When SrRhSn in P4/nmm is calculated with r²SCAN, the volume per atom is 25.9 Å³/atom.

We ran r2SCAN+rVV10 on RbBe$_{2}$CN$_{3}$ in Cmcm and found that its volume per atom is 14.2 Å³/atom.

We ran r2SCAN+U on FeNbI$_{6}$ in P-1 and found that its volume per atom is 35.1 Å³/atom.

We ran r²SCAN on CsTaCl6 in C2/c and found that its volume per atom is 30.1 Å³/atom.

When Co$_{2}$Ga$_{2}$Se$_{2}$S$_{3}$ in C2 is calculated with r²SCAN, the volume per atom is 21.3 Å³/atom.

When ordered LiI$_{0.5}$Cl$_{0.5}$ in P3m1 is calculated with r²SCAN, the volume per atom is 26.5 Å³/atom.

When Sc$_{3}$SiC in Pm-3m is calculated with r²SCAN, the volume per atom is 17.3 Å³/atom.

We ran r2SCAN+D4 on SbBO$_{3}$ in Pna2$_{1}$ and found that its volume per atom is 13.6 Å³/atom.

When Tl2CuAu3Se3 in P2/c is calculated with r2SCAN+rVV10, the volume per atom is 24.0 Å³/atom.

In the lab, CsPd2F5 (Imma) shows a volume of 17.03 Å³/atom (diffraction). When CsPd$_{2}$F$_{5}$ in Imma is calculated with r2SCAN+rVV10, the volume per atom is 16.7 Å³/atom.

As measured, Tl2TeBr6 (P4/mnc) has a volume of 33.10 Å³/atom (diffraction). When Tl$_{2}$TeBr$_{6}$ in P4/mnc is calculated with GGA-PBE, the volume per atom is 36.2 Å³/atom.

We ran r²SCAN on B5PSe2S2 in P3m1 and found that its volume per atom is 14.8 Å³/atom.

We ran r2SCAN+U on LuInF$_{6}$ in R-3 and found that its volume per atom is 17.0 Å³/atom.

When Rb3AuS in P63/mmc is calculated with r2SCAN+rVV10, the volume per atom is 35.5 Å³/atom.

We ran r2SCAN+rVV10 on Hf$_{4}$TaNb$_{3}$O$_{18}$ in P1 and found that its volume per atom is 10.2 Å³/atom.

We ran r²SCAN on La$_{2}$Co$_{4}$SnGe$_{3}$ in P4mm and found that its volume per atom is 18.0 Å³/atom.

Measurements on ZrNBr (Pmmn) find a volume of 21.37 Å³/atom (diffraction). When ZrNBr in Pmmn is calculated with GGA-PBE, the volume per atom is 24.6 Å³/atom.

When LiTa$_{3}$B$_{6}$ in Amm2 is calculated with GGA-PBE, the volume per atom is 9.9 Å³/atom.

We ran r²SCAN on AgBeF$_{5}$ in P4/n and found that its volume per atom is 11.8 Å³/atom.

When TiNiCuIn in F-43m is calculated with r²SCAN, the volume per atom is 14.4 Å³/atom.

When Tl$_{3}$ZnBr$_{5}$ in Pnma is calculated with r2SCAN+rVV10, the volume per atom is 32.1 Å³/atom.

We ran r2SCAN+U on Sr$_{2}$FeTeO$_{6}$ in P2$_{1}$/c and found that its volume per atom is 12.8 Å³/atom.

When La3SmAl2 in Pmc21 is calculated with GGA-PBEsol, the volume per atom is 28.3 Å³/atom.

We ran r²SCAN on Li$_{2}$Ca$_{2}$Mg$_{15}$ in R-3m and found that its volume per atom is 24.9 Å³/atom.